Simulation summary

[vdW-DF2] GaBN2 (space group Pmm2) (remark: doubtful): hole mass (harmonic mean over directions) = 0.698 m_e
[PBEsol] Mo2CoS4 (space group C2/m), -2.25% biaxial strain in the (010) plane: density of states within about 0.2 eV of the Fermi level = 0.568 states/eV per atom
[PBE] hexagonal Sm₂VW₃ (space group P6₃/mmc, hexagonal): lattice constant a = 5.522 Å, lattice constant c = 9.124 Å
[LDA] CdGeSe2 (space group I4/mcm): density of states at the Fermi level = 0.448 states/eV per atom
[SCAN] cubic ordered Si₀.₅Sn₀.₅ (space group Pm3̄m, cubic) (remark: doubtful: it includes the strain energy of another functional's geometry): energy relative to the R-3m structure = 417.1 meV/atom
[SevenNet-0+D3(BJ) (machine-learned potential)] tetragonal ordered Cd₀.₅Hg₀.₅Te (space group P4̄m2, tetragonal), +2% biaxial strain in the (100) plane: lowest optical phonon at the zone centre (negative if imaginary) = 21.14 cm⁻¹
[SevenNet-l3i5 (machine-learned potential)] orthorhombic TaHf₂WO₈ (space group Cmm2, orthorhombic): lowest optical phonon at the zone centre (negative if imaginary) = 65.62 cm⁻¹
[r2SCANh] monoclinic ScTaCl₈ (space group P2, monoclinic), +6.75% shear strain between [010] and [100]: calculated smallest direct gap = 3.125 eV
[GW (G0W0 from PBE)] rutile stannic oxide: calculated smallest direct gap = 2.519 eV; vs observed: band gap 3.5 eV (approximate)
[MACE-MPA-0 (machine-learned potential)] tetragonal lanthanum gallate (space group I4/mcm, tetragonal): energy relative to the R-3c structure = 9.49 meV/atom
[LDA] hexagonal NiCu₂Sn (space group P6̄m2, hexagonal): volume = 15 Å³ per atom; vs observed: NiCu2Sn (Fm-3m): volume 13.26 Å³/atom (diffraction)
[vdW-DF-cx] gallium(II) telluride, two-dimensional (2D) nanosheet: calculated smallest direct gap = 1.921 eV